Calculated properties

r2SCAN gives Fe4Os3Ir9 [Pm-3n] a cell volume per atom of 13.7 Å³ per atom. HSE06 predicts that TlSr4Hf12TaO32 [P-1] has a cell volume per atom of 12.6 Å³ per atom. r2SCAN+rVV10 gives CsCl-type SrTe a cell volume per atom of 33.3 Å³ per atom. r2SCAN gives AlPO$_4$ [No. 145] a cell volume per atom of 13.5 Å³ per atom. When AlPO4 (P3121) is measured, the volume is 12.86 Å³/atom (diffraction). r2SCAN gives Li6MgI8 [Fm-3m] a cell volume per atom of 29.1 Å³ per atom. r2SCAN gives palmierite-type Sr$_3$V$_2$O$_8$ a cell volume per atom of 14.1 Å³ per atom. In the lab, Sr3V2O8 (R-3m) shows a volume of 14.10 Å³/atom (diffraction). r2SCANh predicts that CsAuI$_4$O$_{12}$ [No. 2] has a cell volume per atom of 17.2 Å³ per atom. Experiment gives it a volume of 17.04 Å³/atom (293 K, diffraction). HSE06 predicts that Pd$_2$TiO$_4$ [No. 10] has a cell volume per atom of 11.4 Å³ per atom. r2SCAN predicts that Ag$_2$GaBO$_4$ [No. 2] has a cell volume per atom of 12.3 Å³ per atom. r2SCAN gives U$_2$TiC$_2$ [No. 12] a cell volume per atom of 13.8 Å³ per atom. r2SCAN predicts that CsInO2 [Pbca] has a cell volume per atom of 21.1 Å³ per atom. r2SCAN gives CrMn$_2$Pd [No. 139] a cell volume per atom of 14.7 Å³ per atom. r2SCAN gives rock-salt MgSe a cell volume per atom of 20.5 Å³ per atom. r2SCAN+rVV10 gives GeSeS [I212121] a cell volume per atom of 25.2 Å³ per atom. r2SCAN predicts that Mn$_2$TiSe$_4$ [No. 65] has a cell volume per atom of 21.7 Å³ per atom. r2SCAN predicts that ZnAl$_2$B$_2$ON$_4$ [No. 4] has a cell volume per atom of 9.8 Å³ per atom. r2SCAN+rVV10 predicts that GeBPO$_5$ [No. 2] has a cell volume per atom of 12.9 Å³ per atom. r2SCAN gives Hf$_2$Mn$_3$Fe [No. 166] a cell volume per atom of 15.2 Å³ per atom. r2SCAN predicts that ZrTiMn2Ge2 [Pmc21] has a cell volume per atom of 16.1 Å³ per atom. PBEsol gives Mn3Ti8N12 [C2/m] a cell volume per atom of 9.4 Å³ per atom. r2SCAN gives Fe$_2$Al$_5$Ge$_3$ [No. 51] a cell volume per atom of 16.3 Å³ per atom. r2SCAN+rVV10 predicts that Al$_5$BiP$_4$ [No. 166] has a cell volume per atom of 17.9 Å³ per atom. HSE06 gives BeAs$_2$O$_6$ [No. 162] a cell volume per atom of 8.7 Å³ per atom. r2SCAN predicts that Li$_2$IrSe$_6$ [No. 14] (NM calculation) has a cell volume per atom of 20.3 Å³ per atom.